DFT results

We ran optPBE-vdW on PdV₂Se₆ (C2/m) and found that its calculated E_g is 0.00 eV.
When Pb₂VO₄ (I4/mmm) is calculated with MVS, the calculated E_g is 0.00 eV.
When AgAlTe2 (I-42d) (at 1.5 GPa) is calculated with HSE06, the calculated E_g is 2.20 eV. Experiment gives AgAlTe2 (chalcopyrite, I-42d) at ambient pressure a band gap of 2.27 eV (300 K).
We ran r²SCAN on Pd₂Si (P6₃/mmc) (in the unit cell of Co₂Si) and found that its calculated E_g is 0.00 eV. Experiment gives unstrained Pd2Si (P-62m) a band gap of 0 eV (a metal, no gap).
When CI4 (I-42m) (+1.6% uniaxial strain along [110], other dimensions held) is calculated with B3LYP, the calculated E_g is 2.40 eV.
We ran HSE06 on Sr₂MnBr₆ (R3̄) and found that its calculated E_g is 4.72 eV.
We ran B3PW91 on Na₂InBiI₆ (R3) and found that its calculated E_g is 2.66 eV.
We ran DD-r²SCANH on CdF₂ (Pnma) and found that its calculated E_g is 6.99 eV. When CdF2 (Fm-3m) is measured, the band gap is 8.0 eV (approximate value).
When Mn₂CoGe (P4/mmm) (+3% (001) biaxial strain, out-of-plane dimension fixed) is calculated with HSE12 (remark: doubtful: it relaxed to a cell whose proportions differ from the given one's by over 8%), the calculated E_g is 0.00 eV.
When SrGaSiH (P3m1) (under biaxial strain of +1.2% in the (101̄0) plane) is calculated with evGW0@r²SCAN, the calculated E_g is 1.07 eV.
We ran r²SCAN on Ag2CdSiS4 (I-42m) and found that its calculated E_g is 1.38 eV. When Ag2CdSiS4 (Pmn21) is measured, the band gap is 2.56 eV (powder, diffuse reflectance).
We ran r²SCANh on Hg2PbTe3 (Cmc21) and found that its calculated E_g is 1.69 eV.